Formula & Symmetry & System & expt. & Functional & Result \\
\hline
Ni$_{4}$AgPdSn$_{2}$ & R3m & - & - & GGA-PBEsol & ρ$_{calc}$ 10.13 g cm⁻³; mean nearest-neighbour distance 2.608 Å; a 4.297 Å; unit-cell edge length c 21.11 Å; average of the 8 shortest interatomic distances from the Pd site 2.622 Å \\
3C-SiC & F-43m & -2% biaxial strain in the (001) plane & unstrained SiC (β, F-43m): density 3.22 g/cm³ (X-ray density) & GGA-PBEsol & ρ$_{calc}$ 3.303 g cm⁻³; mean nearest-neighbour distance 1.871 Å; shortest Si nearest-neighbour distance 1.871 Å; longest Si–X distance (X = first-shell neighbor) 1.871 Å; perpendicular strain ε$_{⊥}$ along the (001) normal 1.372 % \\
Ni & Fm-3m & - & density 8.908 g/cm³ (fcc), a = 3.524 Å (fcc) & GGA-PBE & ρ$_{calc}$ 8.956 g cm⁻³; mean nearest-neighbour distance 2.487 Å; a 3.518 Å; average of the 12 shortest interatomic distances from the Ni site 2.487 Å \\
CuBiNH & R3m & - & - & rev-vdW-DF2 & ρ$_{calc}$ 8.630 g cm⁻³; mean nearest-neighbour distance 2.108 Å; a 3.240 Å; unit-cell edge length c 18.26 Å; average of the 3 shortest interatomic distances from the Cu site 1.925 Å \\
ordered In$_{0.5}$Al$_{0.5}$N & P-6m2 & - & - & GGA-PBE & ρ$_{calc}$ 5.434 g cm⁻³; mean nearest-neighbour distance 2.068 Å; a 3.583 Å; unit-cell edge length c 4.668 Å; average of the 5 shortest interatomic distances from the In site 2.175 Å \\
ordered Al$_{0.4}$Ga$_{0.6}$As & R3m & - & - & GGA-PBE & ρ$_{calc}$ 4.476 g cm⁻³; mean nearest-neighbour distance 2.485 Å; a 4.061 Å; unit-cell edge length c 49.71 Å; average of the 4 shortest interatomic distances from the Al site 2.483 Å \\
In2Ga & Cmmm & - & - & GGA-PBEsol & ρ$_{calc}$ 7.193 g cm⁻³; mean nearest-neighbour distance 3.107 Å; a 4.673 Å; b lattice parameter 12.71 Å; unit-cell edge length c 4.656 Å \\
CaTiO$_{3}$ & P4mm & - & CaTiO3 (perovskite, Pnma): density 4.01 g/cm³ (from specific gravity) & GGA-PBEsol & ρ$_{calc}$ 3.880 g cm⁻³; mean nearest-neighbour distance 1.975 Å; a 3.812 Å; average of the 8 shortest interatomic distances from the Ca site 2.575 Å \\
Au$_{2}$SO$_{4}$ & Fddd & - & - & PBE+D3(BJ) & ρ$_{calc}$ 7.066 g cm⁻³; a 4.992 Å \\
NiCu$_{3}$Al$_{8}$ & C2 & - & - & GGA-PBE & ρ$_{calc}$ 4.386 g cm⁻³; mean nearest-neighbour distance 2.497 Å; a 7.691 Å; b lattice parameter 6.012 Å; unit-cell edge length c 7.797 Å; interaxial angle β in the conventional cell 102.3 degrees \\
TaSi4C3Ge2 & P3m1 & - & - & rVV10 & ρ$_{calc}$ 5.356 g cm⁻³; mean nearest-neighbour distance 2.101 Å; a 3.062 Å; unit-cell edge length c 18.12 Å; mean first-shell distance ⟨R⟩ for the Ta site 2.126 Å \\
Co$_{9}$Pd & Amm2 & - & - & GGA-PBE & ρ$_{calc}$ 9.299 g cm⁻³; mean nearest-neighbour distance 2.465 Å; a 4.073 Å; b lattice parameter 12.73 Å; unit-cell edge length c 4.386 Å; average of the 12 shortest interatomic distances from the Pd site 2.569 Å \\
Sr$_{2}$NbSnO$_{6}$ & P4/mmm & - & - & GGA-PBEsol & ρ$_{calc}$ 6.050 g cm⁻³; mean nearest-neighbour distance 2.184 Å; a 5.731 Å; unit-cell edge length c 4.034 Å; average of the 6 shortest interatomic distances from the Nb site 2.015 Å \\
LuNiC$_{2}$ & Amm2 & - & a = 3.451, b = 4.479, c = 5.986 Å (single crystal, 298 K, single-crystal XRD, on the paper's own axes) & GGA-PBEsol & ρ$_{calc}$ 9.533 g cm⁻³; mean nearest-neighbour distance 1.802 Å; a 3.420 Å; b lattice parameter 4.459 Å; unit-cell edge length c 5.886 Å; average of the 14 shortest interatomic distances from the Lu site 2.701 Å \\
Sr$_{2}$MgReO$_{6}$ & Fm-3m & - & - & GGA-PBE & ρ$_{calc}$ 6.315 g cm⁻³; mean nearest-neighbour distance 2.123 Å; a 7.972 Å; average of the 6 shortest interatomic distances from the Mg site 2.052 Å \\
CoIrCuAl & I-4m2 & - & - & GGA-PBEsol & ρ$_{calc}$ 11.46 g cm⁻³; mean nearest-neighbour distance 2.591 Å; a 3.689 Å; unit-cell edge length c 7.277 Å; average of the 12 shortest interatomic distances from the Ir site 2.597 Å \\
ordered ZnS$_{0.75}$Se$_{0.25}$ & P3m1 & - & - & r²SCAN & ρ$_{calc}$ 4.453 g cm⁻³; mean nearest-neighbour distance 2.347 Å; a 3.854 Å; unit-cell edge length c 12.66 Å; average of the 4 shortest interatomic distances from the Zn site 2.365 Å \\
ordered In$_{0.5}$Ga$_{0.5}$As & P3m1 & - & - & GGA-PBEsol & ρ$_{calc}$ 5.452 g cm⁻³; mean nearest-neighbour distance 2.517 Å; a 4.143 Å; unit-cell edge length c 13.70 Å; average of the 4 shortest interatomic distances from the As site 2.549 Å \\
Y$_{3}$InN$_{4}$ & C2/m & ordering with C2/m symmetry, 46% of pairs unlike & - & r²SCAN & ρ$_{calc}$ 6.383 g cm⁻³; mean nearest-neighbour distance 2.397 Å; a 11.89 Å; b lattice parameter 6.831 Å; unit-cell edge length c 5.945 Å; interaxial angle β in the conventional cell 109.5 degrees \\
ordered Ta$_{1.5}$Nb$_{0.5}$Se$_{5}$ & Pmm2 & - & - & r²SCAN & ρ$_{calc}$ 6.450 g cm⁻³; mean nearest-neighbour distance 2.466 Å; a 4.901 Å; b lattice parameter 9.380 Å; unit-cell edge length c 7.982 Å; mean first-shell distance ⟨R⟩ for the Se site 2.548 Å \\
Zr3Ge3N8 & R3 & - & - & GGA-PBE & ρ$_{calc}$ 5.439 g cm⁻³; mean nearest-neighbour distance 1.906 Å; a 9.614 Å; unit-cell edge length c 6.908 Å; average of the 4 shortest interatomic distances from the Ge site 1.888 Å \\
zinc-blende GaSb & F-43m & - & density 5.619 g/cm³ (sphalerite), a = 6.096 Å (cubic, 300 K) & GGA-PBEsol & ρ$_{calc}$ 5.572 g cm⁻³; mean nearest-neighbour distance 2.646 Å; a 6.111 Å; average of the 4 shortest interatomic distances from the Ga site 2.646 Å \\
Zr2PbSiO8 & I-4 & - & - & GGA-PBE & ρ$_{calc}$ 6.669 g cm⁻³; mean nearest-neighbour distance 1.911 Å; a 5.033 Å; unit-cell edge length c 10.73 Å; average of the 4 shortest interatomic distances from the Pb site 2.101 Å \\
ordered Cd$_{0.5}$Zn$_{0.5}$Te & P3m1 & - & - & GGA-PBE & ρ$_{calc}$ 5.470 g cm⁻³; mean nearest-neighbour distance 2.749 Å; a 4.510 Å; unit-cell edge length c 29.85 Å; average of the 4 shortest interatomic distances from the Zn site 2.723 Å \\
Hg4SSe2Te & Cm & - & - & GGA-PBEsol & ρ$_{calc}$ 8.104 g cm⁻³; mean nearest-neighbour distance 2.514 Å; a 16.02 Å; b lattice parameter 4.249 Å; unit-cell edge length c 7.580 Å; interaxial angle β in the conventional cell 117.2 degrees \\
CaHfMoO$_{6}$ & P312 & - & - & GGA-PBEsol & ρ$_{calc}$ 5.752 g cm⁻³; mean nearest-neighbour distance 1.987 Å; a 5.273 Å; unit-cell edge length c 4.921 Å; average of the 6 shortest interatomic distances from the Hf site 2.060 Å \\
Mo$_{3}$Sb$_{2}$ & R-3m & - & - & r²SCAN & ρ$_{calc}$ 9.000 g cm⁻³; mean nearest-neighbour distance 2.758 Å; a 5.794 Å; average of the 11 shortest interatomic distances from the Mo site 2.849 Å \\
VCrRu2N4 & P3m1 & - & - & GGA-PBEsol & ρ$_{calc}$ 8.451 g cm⁻³; mean nearest-neighbour distance 2.022 Å; a 2.750 Å; unit-cell edge length c 10.83 Å; average of the 6 shortest interatomic distances from the V site 2.009 Å \\
SnPtS$_{2}$Se$_{2}$ & P2/m & - & - & PBE+D3(BJ) & ρ$_{calc}$ 6.883 g cm⁻³; mean nearest-neighbour distance 2.480 Å; a 5.412 Å; b lattice parameter 3.733 Å; unit-cell edge length c 6.400 Å; interaxial angle β in the conventional cell 91.08 degrees \\
YSc2InAs4 & I4/mmm & - & - & GGA-PBEsol & ρ$_{calc}$ 5.637 g cm⁻³; mean nearest-neighbour distance 2.791 Å; a 5.585 Å; unit-cell edge length c 11.21 Å; average of the 6 shortest interatomic distances from the As site 2.796 Å \\
YAlO$_{3}$ & Imma & - & YAlO3 (orthorhombic, Pnma): density 5.35 g/cm³ (single crystal, undoped) & GGA-PBEsol & ρ$_{calc}$ 5.402 g cm⁻³; mean nearest-neighbour distance 1.955 Å; a 5.193 Å; b lattice parameter 7.409 Å; unit-cell edge length c 5.237 Å; min. NN distance for Al 1.881 Å \\
YVZr$_{2}$ & P3m1 & - & - & GGA-PBE & ρ$_{calc}$ 5.787 g cm⁻³; mean nearest-neighbour distance 2.982 Å; a 3.291 Å; unit-cell edge length c 29.57 Å; average of the 12 shortest interatomic distances from the V site 3.065 Å \\